Computed values

VWO4 [I41md] by DFT (LDA) → calculated band-gap energy 0.00 eV
HfMoVS6 [P312] by sX-LDA → calculated band-gap energy 0.00 eV
NiPtCu4 [Pm] by HSEsol → calculated band-gap energy 0.00 eV
Zr3Pb2O8 [C2/m] by DFT (LDA) → calculated band-gap energy 3.10 eV
InBi3S6 [R-3m], R-3m ordering, 0% unlike pairs by HSE06+D3(BJ) → calculated band-gap energy 1.02 eV
BiNiV [P63/mmc] by hybrid DFT (HSE06) (remark: not the ground state) → calculated band-gap energy 0.00 eV
Mo2WTaSe8 [P-6m2], +3% biaxial strain in (0001), no Poisson relaxation by rev-vdW-DF2 → calculated band-gap energy 0.00 eV
SnCd2La5 [I4/mcm] by DFT (r2SCAN) → calculated band-gap energy 0.00 eV
Zr2HfSe3Te3 [P3m1] by TM → calculated band-gap energy 0.00 eV
21H-carborundum, (0001) in-plane biaxial strain of +1.5% by DFT (r2SCAN) → calculated band-gap energy 1.91 eV [expt.: unstrained SiC (4H, P63mc): band gap 3.26 eV (below 5 K)]
zirconium triselenide [P21/m] by GFN1-xTB (tight binding) (remark: doubtful: it relaxed to a cell whose proportions differ from the given one's by over 8%) → calculated band-gap energy 0.05 eV [expt.: optical gap 1.1 eV (for indirect transitions, at room temperature, from a Tauc plot of absorption, on a single crystal)]
Cs4Au2PBi [Amm2] by DFT (r2SCAN) → calculated band-gap energy 1.24 eV